When In3GaSe2S2 (P3m1) (-3% biaxial strain in the (0001) plane) is calculated with PBE+D3(BJ), the ε_⊥ (normal to the (0001) plane) is 1.785 %.
When LuOI (P4/nmm) (under biaxial strain of -2% in the (001) plane) is calculated with PBE+D3(BJ), the ε_⊥ (normal to the (001) plane) is 1.359 %.
When KRbBrI (P4/mmm) is calculated with PBE, the incompressibility is 11 GPa.
When TiSiC2 (P6_3mc) is calculated with LDA (remark: without LO-TO splitting), the maximum zone-center phonon frequency (no LO-TO splitting) is 802 cm⁻¹.
We ran PBE on YTaO4 (P-4m2) and found that its hole effective mass (harmonic mean over directions) is 1.407 m_0.
When Mn2SrBaO6 (P-6m2) (FM state) is calculated with SCAN, the maximum site-projected spin moment is 2.718 μ_B.
We ran PBE on a sheet of PtZrTiS6 (+0.75% biaxial strain in its plane) and found that its electron affinity (EA) is 5.26 eV.
When InGaN2 (P-6m2) (on the lattice of InAlN2) is calculated with r2SCAN, the calculated bandgap is 0.30 eV. As measured, In0.5Ga0.5N (alloy, wurtzite, P63mc) has a band gap of 1.75 eV (film, 295 K, optical absorption).
We ran HSE06 on ZnPbS2 (P-6m2) and found that its calculated bandgap is 0.71 eV.
When ZrSe2 (P4_2/nmc) (2 GPa) is calculated with HSE06@PBE, the calculated minimum direct band gap is 1.460 eV. Experiment gives ZrSe2 (P-3m1) at ambient pressure a smallest direct gap of 1.61 eV.
When beta1-Cu3Al (Fm-3m) is calculated with r2SCAN, the mean density of states in a window of roughly ±0.2 eV centred on E_F is 0.254 states/eV per atom, the ⟨v_F⟩ is 12.33 10⁵ m/s and the E − E(Pmmm) is -30.94 meV per atom.
When marcasite-type RuAs2 (Pnnm) is calculated with RPBE, the mean atomic volume is 17.5 Å³ per atom. As measured, it has a volume of 16.61 Å³/atom (diffraction).
We ran r2SCAN on GeVCO5 (P3_1) and found that its net spin moment is 0.12 μ_B/atom.
When PbSi5C3Ge3 (P3m1) is calculated with PBE, the mean atomic volume is 16.1 Å³ per atom.
When Al3As2Sb (P3m1) (+1.5% biaxial strain in the (10-10) plane) is calculated with LDA, the conduction-band effective mass is 0.10 m_0.
We ran r2SCAN on a 2D slab of GeSb2Se4 (+2% in-plane uniaxial strain perpendicular to the shortest lattice vector, other dimensions fixed) (remark: doubtful) and found that its IP is 4.97 eV.